First-principles data

MgAl₂SiC₃ in Pnma, #62 / r2SCAN / volume 11.0 Å³ per atom
Ti3P-type Nb3Si in P42/n / r2SCAN / volume 17.0 Å³ per atom [experiment: volume = 16.95 Å³/atom (diffraction)]
Mg2CrBi in P2/m / r2SCAN+rVV10 / volume 23.3 Å³ per atom
MgCdZnO₃ in P3m1, #156 / r2SCAN / volume 12.3 Å³ per atom
In₂B in P2₁/m, #11 / r2SCAN / volume 20.4 Å³ per atom
Ti₃O₅ in Cmc2₁, #36 / r2SCAN+U / volume 11.9 Å³ per atom [experiment: Ti3O5 (Cmcm): volume = 10.77 Å³/atom (diffraction)]
NaTiHg in P2₁/m, #11 / r2SCAN / volume 22.4 Å³ per atom
Nb3SbH in P42/mmc / r2SCAN / volume 15.3 Å³ per atom
Mo₃PN₄ in P6̄m2, #187 / r2SCAN+rVV10 / volume 11.1 Å³ per atom
Y2IrSe5 in Cm, no spin / r2SCAN+rVV10 / volume 25.3 Å³ per atom
Ni₃GeO₅ in P1̄, #2 / r2SCAN+U / volume 9.8 Å³ per atom
CuGaAl₂PN₅ in P1, #1 / r2SCAN / volume 10.3 Å³ per atom
Hf3Si5 in Cmcm / r2SCAN / volume 16.4 Å³ per atom
W₄CrFePtCu in P1̄, #2 / r2SCAN / volume 14.6 Å³ per atom
Ru₆Si in P2₁/m, #11 / r2SCAN / volume 13.3 Å³ per atom
Ca₂YP in P4/nmm, #129 / r2SCAN / volume 33.2 Å³ per atom